Computed values

We ran optPBE-vdW on PtNi₂Ge₄ (R-3m, No. 166) (+2.4% biaxial strain in the (0001) plane) and found that its computed band gap is 0.00 eV.
We ran EAM (force field) on Ni₅Ag₄ (I4/m, No. 87) and found that its lowest zone-center optical phonon frequency (negative if imaginary) is -38.58 cm⁻¹.
When Lu₂ScAlO₆ (C2/m, No. 12) (+3% uniaxial strain along [010], other dimensions held) is calculated with DFT-r2SCAN (remark: without LO-TO splitting), the highest optical phonon frequency at Γ is 696 cm⁻¹.
We ran GFN1-xTB (tight binding) on 2H-tungsten diselenide (+1.12% shear strain between [1-100] and [11-20]) and found that its hole eff. mass (directional harmonic avg.) is 0.770 m₀, its E_strain is 0.587 meV/atom and its tangential stress is 0.884 GPa. In the lab, WSe2 (1H monolayer, P63/mmc) shows a hole mass of 0.4 m_e (monolayer, doped, scanning SET compressibility).